DFT results

| Compound | Space group | Case | Method | Remark | Calculated energy band gap [eV] | expt. |
|---|---|---|---|---|---|---|
| GaAlN2 | Cm | - | HSE06@PBE | - | 4.25 | - |
| GaS (gallium(II) sulfide) | - | 2D slab, uniaxial ΔL/L_0 = +0.75% along the in-plane direction orthogonal to a shortest lattice vector | HSE06@PBE | - | 3.30 | - |
| MoGe | P6/mmm | in the unit cell of FeGe | GGA-PBE | - | 0.00 | - |
| K2TiF6 (potassium hexafluorotitanate) | P-3m1 | - | GGA-PBEsol | - | 5.01 | - |
| Ba2YTaF12 | C222 | - | GGA-PBEsol | - | 4.75 | - |
| Sc4AlInN6 | C2/m | - | HSE06+D3(BJ) | - | 2.03 | - |
| Sr2RuNbO6 | P4/mmm | at 3 GPa | r²SCAN | - | 0.00 | - |
| CuAu-ordered Ga2PAs | - | - | GGA-PBEsol | - | 1.05 | Ga2PAs (alloy, F-43m): band gap 2.0 eV (300 K) |
| Ba4MgZnAs4 | I222 | -2.25% biaxial strain in (001), no Poisson relaxation | HSE06@PBE | doubtful: the step to a band edge, which was taken from another method's bands, may not hold here | 1.26 | - |
| Ga3AlP4 | Amm2 | (001) biaxial strain, ε = -1.5% | GW (G0W0@PBE) | - | 2.03 | - |
| YSc2AlN4 | Cm | (100) biaxial strain, ε = -1.5% | r²SCAN | - | 0.76 | - |
| Sn2SSe | Pmm2 | uniaxially strained by -1.5% along [010], zero transverse strain | r²SCAN+rVV10 | - | 0.00 | - |
| NaH2OCl | Cmcm | under an applied pressure of 4.5 GPa | HSE06@PBE | - | 7.14 | - |
| W2TiRuO8 | Pm | - | GGA-PBE | - | 0.00 | - |
| ZnSiN2 (zinc silicon nitride) | P3m1 | +3% biaxial strain in (11-20), no Poisson relaxation | GGA-PBE | - | 0.29 | - |
| Ni2InBi | Immm | on the lattice of Ni2InSb | GGA-PBEsol | - | 0.00 | - |